compound, space group, case, theory, result, measured
Cd₅HgS₃Se₃, #8, -, MACE-MPA-0 (machine-learned potential), formation enthalpy -0.6 eV per atom, -
MgAg, #166, -, SevenNet-0 (machine-learned potential), Voigt–Reuss–Hill shear modulus 17.05 GPa; Hill Young's modulus E_H 46.29 GPa; energy per atom referenced to the P3m1 structure -58.46 meV atom⁻¹; ν_H 0.357; polycrystalline P-wave velocity 3.651 km s⁻¹; aggregate shear-wave velocity V_S 1.720 km s⁻¹, -
Ta₅As₆, #193, -, PBEsol, "near-Fermi-level density of states (DOS, window half-width ≈ 0.4 eV) 0.467 states/eV per atom", -
NbAs₂, #12, initial structure: C2, AM05, cell volume per atom 18 Å³/atom, "volume 18.01 Å³/atom (295 K, diffraction)"